Simulation summary

Q: What does optB88-vdW give for Heusler ScPd2In [Fm-3m]?
A: The energy of formation is -0.85 eV per atom.

Task: estimate the LDA+SOC result for MgGeP2 (magnesium germanium phosphide) [I-42d] (under 1.5 GPa pressure) (remark: without LO-TO splitting).
Answer: top optical phonon 398 cm⁻¹

Task: estimate the GFN1-xTB (tight binding) result for SiSn [P-6m2] (under 3 GPa pressure) (remark: without LO-TO splitting).
Answer: top optical phonon 506 cm⁻¹

Q: What does optB88-vdW give for WSc [P4/nmm]?
A: The density of states within about 0.2 eV of the Fermi level is 0.822 states/eV per atom and the mean Fermi velocity is 3.205 10⁵ m/s.

Q: What does DFT-HSE06 give for ThMgRb2Se4 [P2/m]?
A: The calculated smallest direct gap is 2.694 eV.

Task: estimate the MACE-MPA-0 (machine-learned potential) result for Ti2Pt2Cu2InAl [P-4m2].
Answer: shear modulus (Hill average) 45.31 GPa, Young's modulus (Hill average) 123.8 GPa, elastic constant C11 240.8 GPa, elastic constant C12 65.46 GPa, elastic constant C13 148.3 GPa and elastic constant C33 186.2 GPa

Task: estimate the DFT (LDA) result for ZrNi2In [Fm-3m] (on the lattice of TiNi2In).
Answer: density of states within about 0.2 eV of the Fermi level 0.754 states/eV per atom, mean Fermi velocity 3.474 10⁵ m/s and largest spin moment on one atom 0.000 μB

Q: What does DFT-PBEsol give for YHf2N3 [P-3m1] (+1% uniaxial strain along [0001]) (remark: without LO-TO splitting)?
A: The top optical phonon is 529 cm⁻¹.

Q: What does PET-OMat-S (machine-learned potential) give for ZnSe (zinc selenide) [Pmmn]?
A: The mean lattice thermal conductivity at 300 K is 3.485 W/(m K) and the mean lattice thermal conductivity at 300 K with a single isotope of each element is 3.539 W/(m K).
When ZnSe (cubic, F-43m) is measured, the thermal conductivity is 18 W/(m K) (single crystal).

Q: What does r2SCAN+D3(BJ)-ATM give for AuRb2CsC4N4 [Cc]?
A: The calculated band gap is 4.55 eV.

Q: What does PBEsol+D3 give for HgSiF6 (mercuric hexafluorosilicate) [R-3]?
A: The volume is 11.8 Å³ per atom.

Q: What does DFT-PBEsol give for B5N4P [I-4] (remark: doubtful)?
A: The mean electron mass is 0.36 electron masses.

Q: What does WC give for magnesite (MgCO3) [R-3c] (-1.5% biaxial strain in the (0001) plane)?
A: The hole mass (harmonic mean over directions) is 2.815 m_e, the energy relative to the unstrained cell is 3.781 meV/atom and the mean in-plane stress, positive in tension is -4.389 GPa.

Task: estimate the PET-OMat-S (machine-learned potential) result for ZnScMg2 [F-43m].
Answer: bulk modulus 50 GPa

Q: What does DFT-HSE06 give for IrCuGa4 [P4/mmm]?
A: The density of states within about 0.2 eV of the Fermi level is 0.404 states/eV per atom.

Task: estimate the HLE16 result for Zn2Cd2STe3 [P3m1].
Answer: mean electron mass 0.20 electron masses

Q: What does r2SCAN-L give for MgRhPdZn [F-43m]?
A: The energy of formation is -0.57 eV per atom.

Q: What does PET-MAD-S 1.6 (machine-learned potential) give for ZrSrN2 [R-3m]?
A: The energy of formation is -1.60 eV per atom.

Q: What does DFT-HSE06 give for K2Fr2OI2 [I4/mmm]?
A: The mean electron mass is 0.32 electron masses.

Task: estimate the optB88-vdW result for Zr3SnSTe7 [P3m1] ((0001) biaxial strain, ε = -1.2%).
Answer: density of states within about 0.4 eV of the Fermi level 0.350 states/eV per atom

Task: estimate the PET-MAD-S 1.6 (machine-learned potential) result for Lu4Se5S [P-1].
Answer: energy of formation -2.11 eV per atom

Q: What does DFT-PBEsol give for Zn2Cd2MgO5 [R3m] (biaxially strained by +2% in the (10-10) plane, cell otherwise fixed)?
A: The lowest optical phonon at the zone centre (negative if imaginary) is 38.36 cm⁻¹.

Q: What does MS0 give for La2MgSr [Pmm2]?
A: The energy of formation is 0.05 eV per atom.

Q: What does DFT-PBEsol give for zinc blende cadmium selenide [F-43m] (+3% uniaxial deformation along [110])?
A: The volume is 28.3 Å³ per atom.
Measurements on unstrained CdSe (P63mc) find a volume of 28.05 Å³/atom (diffraction).